DFT results

## V7Pt (space group I4/mmm)
DFT (PBEsol) results
remark: without LO-TO splitting
highest Γ-point phonon frequency: 320 cm⁻¹

## Au2AgCu (space group P4/mmm)
DFT (PBEsol) results
remark: without LO-TO splitting
highest Γ-point phonon frequency: 200 cm⁻¹

## fluorine (space group R-3m)
rVV10 results
remark: without LO-TO splitting
highest Γ-point phonon frequency: 932 cm⁻¹

## Zn6SnO8 (space group Fm-3m)
DFT (PBEsol) results
remark: without LO-TO splitting
highest Γ-point phonon frequency: 581 cm⁻¹

## Ti2Se3 (space group R-3c), +0.5% biaxial strain in the (0001) plane
MACE-MPA-0 (machine-learned potential) results
remark: without LO-TO splitting
highest Γ-point phonon frequency: 201 cm⁻¹

## CdI2-type vanadium diiodide
MACE-MPA-0+D3(BJ) (machine-learned potential) results
remark: without LO-TO splitting
highest Γ-point phonon frequency: 213 cm⁻¹

## LuInSe2 (space group R3m), +1% (0001) biaxial strain
hybrid DFT (HSE06) results
remark: without LO-TO splitting
highest Γ-point phonon frequency: 164 cm⁻¹

## BeCdGeS3O (space group P1), +1% (010) biaxial strain
DFT (r2SCAN) results
remark: without LO-TO splitting
highest Γ-point phonon frequency: 792 cm⁻¹

## Sr2TiZrO6 (space group C2/m)
MACE-MPA-0 (machine-learned potential) results
remark: without LO-TO splitting
highest Γ-point phonon frequency: 777 cm⁻¹

## CdAlSiN3 (space group P2_1), +1.5% (100) biaxial strain
SevenNet-0 (machine-learned potential) results
remark: without LO-TO splitting
highest Γ-point phonon frequency: 833 cm⁻¹

## chalcopyrite InGaP2 (space group I-42d)
DFT (PBEsol) results
remark: without LO-TO splitting
highest Γ-point phonon frequency: 369 cm⁻¹
experimental value: InGaP2 (alloy, F-43m): highest zone-centre phonon = 372 cm⁻¹ (infrared transmission)

## Ga2AlBN4 (space group P-42m), +0.75% (001) biaxial strain
DFT (r2SCAN) results
remark: without LO-TO splitting
highest Γ-point phonon frequency: 758 cm⁻¹